DFT results

Q: What does HSE06 give for Ga5BN6 (P3m1, no. 156)?
A: The theoretical bandgap energy is 3.32 eV.

Q: What does PBEsol give for SnSe2 (I-42d, no. 122) (remark: doubtful: it relaxed to a cell whose proportions differ from the given one's by over 8%)?
A: The volume is 30.2 A^3/atom.
In the lab, SnSe2 (P-3m1) shows a volume of 25.73 Å³/atom (diffraction).

Q: What does PBEsol give for CuAl3P2Se2 (P-4m2, no. 115) (+1% (001) biaxial strain)?
A: The softest optical mode frequency at q = 0 (negative if unstable) is 60.12 1/cm.

Task: estimate the SevenNet-0 (machine-learned potential) result for AlGeP (R3m).
Answer: ΔH_f -0.39 eV atom⁻¹

Q: What does r2SCAN give for Ba4SeTe3 (Pmmm, no. 47) (-0.8% (001) biaxial strain)?
A: The softest optical mode frequency at q = 0 (negative if unstable) is 42.81 1/cm, the mean high-frequency relative permittivity is 5.225 and the mean long-wavelength refractive index is 2.286.

Task: estimate the PBEsol result for Al4BSb5 (R3m, no. 160).
Answer: ΔH_f 0.09 eV atom⁻¹

Q: What does r2SCAN give for ZnGeO3 (Amm2, no. 38) (+3% axial strain in the [010] direction)?
A: The volume is 14.4 A^3/atom.

Task: estimate the r2SCAN result for Ba3SrAsSbBr2 (Pm, no. 6) (remark: doubtful).
Answer: electron effective mass m* 0.44 m₀

Q: What does HISS give for CaS2 (Cmcm, no. 63)?
A: The softest optical mode frequency at q = 0 (negative if unstable) is -53.53 1/cm.

Q: What does PBEsol give for Be2SeTe (I-42d, no. 122)?
A: The static k value is 8.3.

Task: estimate the HSE12s result for Nb3In (P4/mmm).
Answer: volume 18.7 A^3/atom
In experiments on Nb3In (Pm-3n), the volume is 18.64 Å³/atom (diffraction).

Task: estimate the r2SCAN result for Cu6MgAl (Fm-3m).
Answer: ΔH_f -0.11 eV atom⁻¹